First-principles data

When B₄C [Cm, no. 8] is calculated with rev-vdW-DF2, the a is 8.764 Å, the b-axis lattice constant is 5.599 Å, the c-axis length is 5.047 Å and the β angle is 118.78 °. We ran PBEsol on NiTa₂S₅ [Cmcm, no. 63] and found that its a is 3.353 Å, its b-axis lattice constant is 12.379 Å and its c-axis length is 14.947 Å. Experiment gives it a = 3.415, b = 12.146, c = 15.097 Å (orthorhombic, earlier experimental structure determination, on the paper's own axes). When YNaTe₄O₁₀ [P4₂/nbc, no. 133] is calculated with rev-vdW-DF2, the a is 8.958 Å and the c-axis length is 13.489 Å. When it is measured, a = 8.934, c = 13.485 Å (298 K, diffraction). When La₃S₄ [I4̄3d, no. 220] is calculated with optB86b-vdW, the a is 8.682 Å. When it is measured, a = 8.748 Å (Th3P4 type).